Relaxed structures from a DFT study of interstitial C in NbO2 (I41/a)

They can include metastable forms and reference structures, such as a clean host or a free molecule. Learned potentials proposed many of the starting structures, and made any amorphous part.

A periodic cell (32 Nb and 64 O atoms), relaxed in HSE06 with forces of up to 0.21 eV/Å left:
96
Lattice="-6.8629 -6.8629 -2.9952 -6.8629 6.8629 -2.9952 0 0 -11.981" pbc="T T T"
O -12.018 0.17 -16.441
O -7.052 -5.147 -15.001
O -10.604 -1.712 -14.988
O -10.11 1.713 -14.947
O -7.052 1.734 -14.921
Nb -8.706 -1.72 -14.8
Nb -5.103 4.995 -13.652
Nb -5.14 -1.57 -13.634
Nb -8.592 1.856 -13.639
O -12.003 0.309 -13.494
O -5.148 0.334 -13.458
O -5.144 3.1 -13.471
O -8.637 3.786 -13.463
O -5.153 -3.624 -13.421
O -8.564 -3.253 -13.433
O -8.564 -0.192 -13.441
Nb -12.005 -1.591 -13.263
Nb -1.745 -1.709 -12.178
Nb -5.308 -5.171 -12.145
Nb -8.422 -1.717 -12.138
O -7.216 -5.175 -11.977
O -6.49 -1.726 -11.971
O -3.764 -1.719 -11.962
O -9.983 1.702 -11.992
O -7.215 1.733 -11.99
O -3.249 1.723 -12.02
O -6.552 5.145 -11.958
O -10.454 -1.725 -11.943
Nb -11.884 1.678 -11.791
Nb -5.307 1.717 -11.813
Nb -8.425 5.15 -11.824
Nb -1.729 1.576 -10.669
O -5.145 -3.793 -10.486
O -8.566 -3.105 -10.495
O -8.568 -0.313 -10.497
O -1.763 -0.34 -10.469
O -5.155 0.204 -10.497
O -5.14 3.261 -10.547
O -8.627 3.622 -10.541
Nb -5.012 -1.894 -10.437
O -12.004 0.173 -10.423
Nb -8.591 -5 -10.327
Nb -8.598 1.581 -10.301
O -6.565 -1.719 -9.219
Nb -5.021 1.732 -9.173
O -7.057 -5.194 -9.046
O -3.826 -1.723 -8.972
O -10.128 1.747 -8.952
O -3.116 1.724 -8.986
O -7.06 1.78 -8.961
O -10.564 -1.726 -8.928
O -6.668 5.127 -8.948
Nb -8.561 -1.711 -8.785
Nb -8.591 1.849 -7.655
Nb -5.109 4.989 -7.634
O -5.227 -3.621 -7.514
O -8.541 -3.306 -7.454
Nb -5.455 -1.573 -7.501
O -1.761 -0.203 -7.53
O -12.013 0.335 -7.466
O -5.233 0.306 -7.527
O -5.133 3.083 -7.459
O -8.597 3.8 -7.474
O -8.58 -0.12 -7.445
Nb -11.947 -1.568 -7.348
Nb -5.304 -5.144 -6.154
Nb -8.415 -1.715 -6.207
Nb -1.904 -1.72 -6.16
O -7.208 -5.177 -5.974
O -10.449 -1.729 -5.986
O -3.817 -1.721 -6.033
O -9.967 1.735 -5.966
O -7.204 1.727 -5.988
O -3.26 1.685 -6.044
O -6.472 5.147 -5.987
O -6.475 -1.72 -5.813
Nb -11.868 1.715 -5.804
Nb -5.297 1.709 -5.806
Nb -8.388 5.147 -5.845
Nb -1.726 1.581 -4.679
O -5.137 -3.781 -4.486
O -8.561 -3.095 -4.5
O -1.722 -0.354 -4.495
O -8.558 -0.326 -4.492
O -5.137 0.175 -4.509
O -5.169 3.234 -4.497
O -8.571 3.628 -4.524
Nb -8.583 -4.99 -4.329
Nb -5.105 -1.876 -4.258
Nb -8.578 1.561 -4.312
Nb -5.01 1.703 -3.167
O -6.654 -1.728 -3.007
O -3.587 -1.71 -2.956
O -3.105 1.707 -2.982
O -6.667 5.14 -2.941
O -1.71 -0.194 -1.535

A periodic cell (32 Nb and 64 O atoms), relaxed in DD-RSH-CAM with forces of up to 0.19 eV/Å left:
96
Lattice="-6.8629 -6.8629 -2.9952 -6.8629 6.8629 -2.9952 0 0 -11.981" pbc="T T T"
O -12.018 0.176 -16.438
O -7.057 -5.144 -15.001
O -10.597 -1.712 -14.992
O -10.104 1.715 -14.941
O -7.057 1.735 -14.917
Nb -8.705 -1.719 -14.799
Nb -5.104 5.001 -13.653
Nb -5.144 -1.572 -13.634
Nb -8.591 1.854 -13.634
O -12.002 0.305 -13.492
O -5.149 0.328 -13.458
O -5.144 3.11 -13.471
O -8.632 3.781 -13.46
O -5.154 -3.628 -13.417
O -8.564 -3.247 -13.429
O -8.564 -0.196 -13.438
Nb -12.001 -1.591 -13.261
Nb -1.736 -1.71 -12.176
Nb -5.304 -5.17 -12.141
Nb -8.431 -1.715 -12.136
O -7.21 -5.173 -11.976
O -6.498 -1.724 -11.971
O -3.763 -1.719 -11.96
O -9.989 1.704 -11.989
O -7.208 1.734 -11.989
O -3.243 1.723 -12.021
O -6.555 5.146 -11.952
O -10.457 -1.724 -11.934
Nb -11.887 1.681 -11.79
Nb -5.303 1.72 -11.814
Nb -8.418 5.15 -11.826
Nb -1.728 1.579 -10.666
O -5.146 -3.788 -10.486
O -8.566 -3.111 -10.492
Nb -5.015 -1.893 -10.451
O -8.567 -0.304 -10.493
O -1.758 -0.334 -10.468
O -5.156 0.214 -10.497
O -5.139 3.259 -10.549
O -8.625 3.628 -10.544
O -12.005 0.18 -10.42
Nb -8.591 -5.004 -10.327
Nb -8.598 1.587 -10.301
O -6.558 -1.715 -9.211
Nb -5.023 1.735 -9.172
O -7.062 -5.192 -9.047
O -3.847 -1.723 -8.985
O -3.122 1.726 -8.986
O -7.065 1.781 -8.957
O -10.567 -1.723 -8.921
O -10.122 1.748 -8.946
O -6.661 5.129 -8.95
Nb -8.563 -1.709 -8.784
Nb -8.59 1.847 -7.651
Nb -5.114 4.993 -7.632
O -5.229 -3.624 -7.51
O -8.541 -3.303 -7.454
Nb -5.46 -1.571 -7.505
O -1.761 -0.21 -7.533
O -12.015 0.332 -7.461
O -5.235 0.303 -7.524
O -5.133 3.092 -7.457
O -8.595 3.799 -7.473
Nb -11.953 -1.567 -7.357
O -8.577 -0.121 -7.444
Nb -5.3 -5.141 -6.154
Nb -8.423 -1.715 -6.209
Nb -1.906 -1.718 -6.158
O -7.203 -5.175 -5.972
O -10.46 -1.725 -5.993
O -3.812 -1.72 -6.036
O -9.973 1.736 -5.964
O -7.199 1.729 -5.985
O -3.254 1.686 -6.045
O -6.48 5.149 -5.989
O -6.474 -1.718 -5.822
Nb -11.87 1.717 -5.805
Nb -5.293 1.713 -5.806
Nb -8.397 5.148 -5.845
Nb -1.725 1.586 -4.676
O -5.137 -3.774 -4.484
O -8.564 -3.1 -4.499
O -8.56 -0.319 -4.49
O -1.722 -0.35 -4.497
O -5.139 0.183 -4.511
O -5.17 3.23 -4.494
O -8.573 3.634 -4.526
Nb -8.581 -4.992 -4.329
Nb -5.11 -1.871 -4.264
Nb -8.578 1.565 -4.311
Nb -5.011 1.704 -3.165
O -6.651 -1.728 -3.012
O -3.597 -1.711 -2.964
O -3.111 1.707 -2.982
O -6.664 5.14 -2.937
O -1.712 -0.199 -1.536

A periodic cell (1 C, 32 Nb and 64 O atoms, charge +6), relaxed in r2SCAN with forces of up to 0.46 eV/Å left:
97
Lattice="-6.8629 -6.8629 -2.9952 -6.8629 6.8629 -2.9952 0 0 -11.981" pbc="T T T"
O -11.844 0.223 -16.426
Nb -8.449 5.127 -15.147
O -6.998 -5.146 -14.971
Nb -8.622 -2.009 -14.965
O -9.921 1.682 -14.977
O -7.095 1.714 -15
O -10.638 -1.901 -14.856
Nb -11.921 1.678 -14.839
O -6.494 5.179 -14.782
O -5.164 0.358 -13.728
Nb -8.573 -5.105 -13.568
O -8.649 -0.374 -13.571
Nb -8.451 1.756 -13.625
Nb -4.97 4.96 -13.556
O -5.131 3.028 -13.458
O -5.071 -3.715 -13.407
Nb -5.114 -1.612 -13.351
O -11.943 0.189 -13.429
O -8.536 3.704 -13.429
O -8.624 -3.105 -13.217
O -7.252 1.506 -12.064
Nb -12.003 1.718 -12.113
O -6.405 5.255 -12.072
O -7.06 -5.221 -12.037
O -10.704 -1.711 -11.987
O -6.702 -1.656 -11.996
Nb -8.656 -1.507 -11.989
Nb -5.222 1.39 -12.018
O -9.921 1.666 -12.029
O -3.524 -1.751 -11.948
O -3.281 1.583 -11.947
Nb -5.094 -1.558 -10.722
Nb -8.449 -5 -10.622
O -5.097 -3.662 -10.476
O -8.608 -3.104 -10.495
O -1.653 -0.283 -10.465
O -5.201 2.999 -10.46
O -9.449 3.848 -10.528
C -8.019 3.785 -10.544
Nb -5.418 4.985 -10.474
O -8.599 -0.314 -10.435
O -11.942 0.425 -10.426
Nb -8.698 1.781 -10.402
Nb -11.847 -1.586 -10.345
O -5.249 0.399 -10.31
O -6.452 -1.771 -9.192
Nb -1.867 -1.674 -9.058
O -3.86 -1.54 -9.067
O -7.181 -5.18 -9.044
O -7.163 1.697 -9.011
O -3.147 1.664 -8.961
O -9.966 1.779 -8.961
O -10.513 -1.625 -8.935
O -6.449 5.258 -8.879
Nb -8.393 -1.73 -8.792
Nb -5.149 1.799 -8.799
O -8.542 -0.126 -7.598
O -5.191 -3.751 -7.476
O -8.624 -3.317 -7.524
Nb -5.406 -1.695 -7.491
O -1.698 -0.386 -7.522
O -5.238 0.271 -7.472
O -11.992 0.43 -7.491
O -8.502 3.815 -7.525
Nb -12.004 -1.582 -7.386
Nb -8.482 1.786 -7.356
O -5.116 3.218 -7.439
Nb -8.391 -1.707 -6.229
O -3.008 1.583 -6.235
O -10 1.777 -6.063
O -6.49 5.252 -6.083
O -7.223 -5.136 -5.998
Nb -1.834 -1.764 -6.011
O -10.458 -1.624 -6.02
O -7.003 1.729 -5.986
Nb -5.323 -5.04 -5.944
O -3.885 -1.657 -5.884
O -6.45 -1.811 -5.775
Nb -4.969 1.725 -5.835
Nb -8.456 5.133 -5.798
Nb -11.937 1.69 -5.71
O -8.61 -3.088 -4.663
Nb -8.519 1.498 -4.629
O -5.124 3.355 -4.59
O -1.719 -0.355 -4.512
O -5.191 0.18 -4.471
Nb -1.983 1.597 -4.49
O -8.459 3.569 -4.471
O -5.115 -3.808 -4.447
O -8.532 -0.435 -4.415
Nb -8.565 -5.033 -4.226
Nb -5.075 -1.75 -4.242
Nb -4.979 1.783 -3.234
O -6.617 -1.903 -2.902
O -3.604 -1.805 -2.942
O -3.046 1.681 -2.806
O -1.634 -0.186 -1.495

A periodic cell (1 C, 32 Nb and 64 O atoms, charge +4), relaxed in r2SCAN with forces of up to 0.47 eV/Å left:
97
Lattice="-6.8629 -6.8629 -2.9952 -6.8629 6.8629 -2.9952 0 0 -11.981" pbc="T T T"
O -11.916 0.337 -16.466
Nb -8.521 5.202 -15.182
O -9.835 1.623 -15.094
O -7.038 -5.151 -14.992
O -10.588 -1.691 -14.948
Nb -8.654 -1.734 -14.865
O -6.598 5.3 -14.812
O -7.249 1.781 -14.744
O -11.974 0.268 -13.599
O -5.195 0.308 -13.566
O -5.111 -3.733 -13.531
O -8.534 -0.177 -13.54
O -5.169 3.112 -13.463
O -8.581 3.811 -13.497
Nb -5.069 5.027 -13.538
O -8.593 -3.265 -13.437
Nb -5.119 -1.612 -13.415
Nb -8.896 1.892 -13.421
Nb -12.003 -1.679 -13.256
Nb -8.546 -1.692 -12.198
O -7.156 -5.245 -12.055
O -7.261 1.705 -12.062
O -3.282 1.693 -12.051
O -6.598 -1.724 -11.959
O -3.614 -1.573 -11.982
O -6.501 5.207 -11.952
Nb -5.084 -5.037 -11.901
O -9.976 1.436 -11.854
Nb -5.318 1.676 -11.865
Nb -8.43 5.167 -11.87
O -10.475 -1.646 -11.85
Nb -1.721 1.579 -10.673
Nb -8.448 -5.024 -10.592
Nb -5.094 -1.749 -10.643
O -5.115 3.248 -10.626
O -8.623 3.583 -10.633
O -8.428 -0.37 -10.521
O -5.903 -3.763 -10.436
O -8.56 -3.099 -10.425
O -1.772 -0.34 -10.435
O -5.058 0.245 -10.373
O -12.056 0.306 -10.383
C -4.468 -3.71 -10.306
Nb -8.546 1.565 -10.323
Nb -5.214 -5.202 -9.056
Nb -5.041 1.809 -9.119
O -10.134 1.691 -9.016
O -7.296 -5.327 -8.948
Nb -8.646 -1.671 -8.888
O -10.576 -1.603 -8.939
O -6.492 -1.644 -8.928
O -3.708 -1.607 -8.865
O -6.998 1.793 -8.917
O -3.064 1.756 -8.914
O -6.706 5.112 -8.89
Nb -8.586 1.824 -7.705
Nb -5.111 -1.511 -7.578
Nb -5.145 5.063 -7.569
O -5.222 -3.752 -7.514
O -8.494 -3.237 -7.549
O -12.01 0.411 -7.464
O -5.093 0.395 -7.453
O -8.615 3.768 -7.453
O -8.486 -0.184 -7.4
O -1.797 -0.219 -7.436
O -5.057 3.14 -7.411
Nb -11.951 -1.597 -7.283
Nb -1.814 -1.794 -6.161
Nb -8.414 -1.748 -6.162
O -7.146 1.77 -6.188
Nb -5.297 -5.083 -6.107
O -7.272 -5.161 -6.047
O -6.426 -1.767 -5.98
O -3.818 -1.846 -5.996
O -9.844 1.705 -5.952
O -3.074 1.751 -6.01
O -6.486 5.211 -5.958
O -10.414 -1.631 -5.893
Nb -11.759 1.658 -5.879
Nb -8.412 5.125 -5.878
Nb -5.197 1.74 -5.778
O -8.558 -3.089 -4.559
O -5.123 -3.851 -4.495
O -1.821 -0.395 -4.518
O -8.392 -0.342 -4.489
O -5.079 0.11 -4.516
Nb -1.927 1.549 -4.454
Nb -8.165 1.581 -4.506
O -5.133 3.346 -4.533
O -8.5 3.609 -4.48
Nb -8.585 -5.029 -4.316
Nb -5.096 -1.817 -4.31
Nb -5.273 1.733 -3.167
O -6.566 -1.837 -3.014
O -3.669 -1.819 -2.968
O -3.168 1.766 -2.975
O -1.733 -0.167 -1.641

A periodic cell (1 C, 32 Nb and 64 O atoms, charge +2), relaxed in r2SCAN with forces of up to 0.51 eV/Å left:
97
Lattice="-6.8629 -6.8629 -2.9952 -6.8629 6.8629 -2.9952 0 0 -11.981" pbc="T T T"
Nb -12.011 -1.633 -16.579
O -11.972 0.369 -16.494
O -7.053 -5.146 -14.984
O -10.665 -1.853 -14.983
O -9.872 1.815 -15.048
O -6.677 5.251 -14.893
Nb -8.713 -1.741 -14.797
Nb -11.963 1.726 -14.835
O -7.219 1.727 -14.724
Nb -5.175 -1.616 -13.588
C -12.64 0.192 -13.607
O -5.118 3.154 -13.567
O -5.139 -3.719 -13.524
O -8.596 -0.185 -13.485
O -11.221 0.25 -13.493
O -5.18 0.33 -13.498
O -8.57 3.788 -13.515
O -8.664 -3.265 -13.393
Nb -8.81 1.886 -13.405
O -7.2 -4.99 -12.06
Nb -8.473 -1.711 -12.125
Nb -1.854 -1.673 -12.13
Nb -12.083 1.639 -12.115
Nb -5.328 1.914 -12.081
O -6.503 4.909 -12.061
O -3.79 -1.733 -11.96
O -7.266 1.693 -12.002
O -3.288 1.716 -11.986
O -10.505 -1.789 -11.874
O -6.53 -1.749 -11.946
O -10.029 1.828 -11.872
Nb -8.431 5.152 -11.806
O -5.153 0.36 -10.736
Nb -1.732 1.591 -10.679
Nb -8.473 -4.996 -10.608
O -8.538 3.588 -10.556
O -8.636 -0.34 -10.534
O -12.084 0.242 -10.503
O -5.222 2.995 -10.475
O -5.221 -3.671 -10.446
O -8.656 -3.091 -10.414
O -1.701 -0.338 -10.423
Nb -5.149 -1.602 -10.293
Nb -8.629 1.587 -10.303
Nb -5.181 5.085 -10.286
O -3.556 -1.784 -9.029
O -6.75 -1.671 -9.03
O -10.678 -1.615 -8.982
Nb -5.07 1.326 -8.979
O -10.193 1.711 -8.97
O -7.035 1.65 -8.982
O -3.126 1.66 -8.955
O -7.35 -5.075 -8.946
Nb -8.712 -1.67 -8.81
O -6.701 4.939 -8.822
Nb -5.136 -1.644 -7.676
Nb -8.608 1.851 -7.702
Nb -5.143 4.881 -7.57
O -5.276 -3.739 -7.523
O -8.641 -3.218 -7.453
O -12.053 0.428 -7.498
O -5.095 2.97 -7.502
O -8.603 -0.15 -7.375
O -1.738 -0.175 -7.42
O -8.635 3.763 -7.407
Nb -12.002 -1.568 -7.303
O -5.095 0.304 -7.268
Nb -5.333 -5.181 -6.213
O -7.183 1.737 -6.172
Nb -1.825 -1.76 -6.138
Nb -8.427 -1.707 -6.127
O -7.28 -5.149 -6.022
O -3.774 -1.862 -5.99
O -6.494 -1.742 -5.97
O -3.121 1.739 -5.998
O -6.495 5.196 -5.992
O -10.476 -1.608 -5.909
O -9.885 1.722 -5.915
Nb -11.801 1.801 -5.942
Nb -5.237 1.725 -5.75
Nb -8.441 5.14 -5.825
O -5.164 -3.854 -4.518
O -8.618 -3.081 -4.547
O -1.741 -0.348 -4.495
O -5.091 0.12 -4.502
Nb -8.215 1.602 -4.481
Nb -1.944 1.578 -4.469
O -5.152 3.342 -4.493
O -8.52 -0.304 -4.416
O -8.476 3.623 -4.442
Nb -8.61 -5.002 -4.32
Nb -5.132 -1.816 -4.342
Nb -5.266 1.723 -3.175
O -6.689 -1.848 -3.045
O -3.625 -1.794 -2.987
O -3.183 1.726 -2.967
O -1.754 -0.156 -1.586
